{"formula": "BaSrCa2Sb2O", "sg": "I4mm, #107", "case": "ε_biax = -2.4% in the (001) plane", "xc": "r2SCAN", "lowest zone-center optical phonon frequency (negative if imaginary) [cm^-1]": 65.28}
{"formula": "ordered Zn0.2Cd0.8Se", "sg": "I-4, #82", "xc": "HSE06", "lowest zone-center optical phonon frequency (negative if imaginary) [cm^-1]": 52.64}
{"formula": "Heusler MnPd2In", "case": "(001)-plane biaxial strain: +1.5%, cell clamped out of plane", "xc": "HSE06", "lowest zone-center optical phonon frequency (negative if imaginary) [cm^-1]": 94.13}
{"formula": "Ge3C", "sg": "R-3m, #166", "case": "constrained to the Si3C lattice", "xc": "r2SCAN", "lowest zone-center optical phonon frequency (negative if imaginary) [cm^-1]": 23.58}
{"formula": "In5P3As2", "sg": "Imm2", "xc": "PET-MAD-S 1.6+D3(BJ) (machine-learned potential)", "lowest zone-center optical phonon frequency (negative if imaginary) [cm^-1]": 47.72, "average lattice thermal conductivity at 300 K [W/(m·K)]": 26.67, "average lattice thermal conductivity of the isotopically pure crystal at 300 K [W/(m·K)]": 26.73}
{"formula": "MgGa2GeN4", "sg": "I-4, #82", "xc": "PET-MAD-S 1.6 (machine-learned potential)", "lowest zone-center optical phonon frequency (negative if imaginary) [cm^-1]": 209.8}
{"formula": "W3Ir5", "sg": "Amm2, #38", "case": "constrained to the V3Ir5 lattice", "xc": "MACE-MPA-0 (machine-learned potential)", "lowest zone-center optical phonon frequency (negative if imaginary) [cm^-1]": 111.1}
{"formula": "Co4GaAlSn2", "sg": "Pmmm, #47", "xc": "r2SCAN", "lowest zone-center optical phonon frequency (negative if imaginary) [cm^-1]": 84.87}
{"formula": "NbZrCu2", "sg": "P4mm", "xc": "r2SCAN", "lowest zone-center optical phonon frequency (negative if imaginary) [cm^-1]": 136.9}
{"formula": "Ba2SbNbO6", "sg": "C2/m", "xc": "r2SCAN", "lowest zone-center optical phonon frequency (negative if imaginary) [cm^-1]": -203.0, "ε_∞ (isotropic average)": 6.167, "polarization-averaged long-wavelength refractive index": 2.483}
{"formula": "FeSi2 (iron disilicide)", "sg": "Fm-3m, #225", "case": "ε_biax = +0.5% in the (111) plane", "xc": "HSE06", "lowest zone-center optical phonon frequency (negative if imaginary) [cm^-1]": 274.9}
{"formula": "Pb2ZnS3", "sg": "Cmcm, #63", "xc": "PET-MAD-S 1.6 (machine-learned potential)", "lowest zone-center optical phonon frequency (negative if imaginary) [cm^-1]": -159.1}
{"formula": "ZnAl2O4 spinel", "sg": "Fd-3m", "case": "-1.5% uniaxial strain along [110]", "xc": "PBEsol", "lowest zone-center optical phonon frequency (negative if imaginary) [cm^-1]": 186.3}
{"formula": "WHfNbO6", "sg": "P1, #1", "case": "constrained to the WHfTiO6 lattice", "xc": "PBEsol", "lowest zone-center optical phonon frequency (negative if imaginary) [cm^-1]": 43.52}
{"formula": "ScMgAlO4", "sg": "R3m, #160", "xc": "PBEsol", "lowest zone-center optical phonon frequency (negative if imaginary) [cm^-1]": 140.2, "basal-plane (⊥ c) lattice thermal conductivity at T = 300 K [W/(m·K)]": 22.09, "expt.": "ScMgAlO4 (R-3m): thermal conductivity = 6.2 W/(m K) (295 K, dc heated bar)"}
{"formula": "Cu2Al2S3Te", "sg": "C2", "xc": "PBEsol", "lowest zone-center optical phonon frequency (negative if imaginary) [cm^-1]": 69.41}
{"formula": "RbLiWO4", "sg": "I-4, #82", "xc": "PBEsol", "lowest zone-center optical phonon frequency (negative if imaginary) [cm^-1]": 65.30, "ε_∞ (isotropic average)": 2.563, "polarization-averaged long-wavelength refractive index": 1.601, "optical birefringence (extraordinary minus ordinary)": 0.005}
{"formula": "PtPbBiO6", "sg": "P312, #149", "case": "(0001)-plane biaxial strain: +2.4%, cell clamped out of plane", "xc": "r2SCAN", "lowest zone-center optical phonon frequency (negative if imaginary) [cm^-1]": 71.59}
{"formula": "SrNiF6", "sg": "R-3m", "case": "-4.5% biaxial strain in the (11-20) plane, other dimensions held", "xc": "r2SCAN", "lowest zone-center optical phonon frequency (negative if imaginary) [cm^-1]": -84.66, "ε_∞ (isotropic average)": 3.211, "polarization-averaged long-wavelength refractive index": 1.792}
{"formula": "HgWO4", "sg": "I41/a", "xc": "vdW-DF-cx", "lowest zone-center optical phonon frequency (negative if imaginary) [cm^-1]": 57.65}
{"formula": "SrPb2Te3", "sg": "P-3m1", "xc": "r2SCAN", "lowest zone-center optical phonon frequency (negative if imaginary) [cm^-1]": 37.73, "ε_∞ (isotropic average)": 11.49, "polarization-averaged long-wavelength refractive index": 3.390}
{"formula": "Li2InGaS4", "sg": "I-4, #82", "xc": "HSE06", "lowest zone-center optical phonon frequency (negative if imaginary) [cm^-1]": 104.6}
{"formula": "CaCd2Zn2Te5", "sg": "R3m, #160", "case": "+0.75% [0001] uniaxial strain", "xc": "r2SCAN", "lowest zone-center optical phonon frequency (negative if imaginary) [cm^-1]": 12.47}
{"formula": "C54-titanium disilicide", "case": "+1.2% [100] uniaxial strain", "xc": "HSE06", "lowest zone-center optical phonon frequency (negative if imaginary) [cm^-1]": 187.6}
{"formula": "BaLa2SnO6", "sg": "R3, #146", "xc": "r2SCAN", "lowest zone-center optical phonon frequency (negative if imaginary) [cm^-1]": 82.89, "ε_∞ (isotropic average)": 4.023, "polarization-averaged long-wavelength refractive index": 2.006, "optical birefringence (extraordinary minus ordinary)": -0.070}
{"formula": "HfZrTa2Si2", "sg": "I4mm, #107", "xc": "r2SCAN", "lowest zone-center optical phonon frequency (negative if imaginary) [cm^-1]": 110.7}
{"formula": "Si2CGe", "sg": "P-4m2, #115", "xc": "PET-OMat-S (machine-learned potential)", "lowest zone-center optical phonon frequency (negative if imaginary) [cm^-1]": 86.70}
{"formula": "CrB-type niobium monoboride", "sg": "Cmcm, #63", "case": "ε_biax = +3% in the (010) plane", "xc": "PBEsol", "lowest zone-center optical phonon frequency (negative if imaginary) [cm^-1]": 203.6}
{"formula": "Ba2IrZnN", "sg": "P4/mmm, #123", "xc": "SevenNet-l3i5 (machine-learned potential)", "lowest zone-center optical phonon frequency (negative if imaginary) [cm^-1]": 39.71}
{"formula": "AgZnPO4 (silver zinc phosphate)", "sg": "I-4, #82", "case": "ε_biax = +0.8% in the (001) plane", "xc": "r2SCAN+D3(BJ)", "lowest zone-center optical phonon frequency (negative if imaginary) [cm^-1]": 77.78, "ε_∞ (isotropic average)": 2.916, "polarization-averaged long-wavelength refractive index": 1.708, "optical birefringence (extraordinary minus ordinary)": -0.018}
{"formula": "Sr2CoZnO2Se2", "sg": "P3m1", "case": "-0.5% uniaxial strain along [11-20]", "xc": "PBEsol", "remark": "not the ground state", "lowest zone-center optical phonon frequency (negative if imaginary) [cm^-1]": 57.40}
{"formula": "SrFI", "sg": "P4/nmm", "xc": "r2SCAN", "lowest zone-center optical phonon frequency (negative if imaginary) [cm^-1]": 57.09, "average lattice thermal conductivity at 300 K [W/(m·K)]": 2.557, "basal-plane (⊥ c) lattice thermal conductivity at T = 300 K [W/(m·K)]": 3.551, "κ_L,c(300 K) [W/(m·K)]": 0.570, "average lattice thermal conductivity of the isotopically pure crystal at 300 K [W/(m·K)]": 2.558}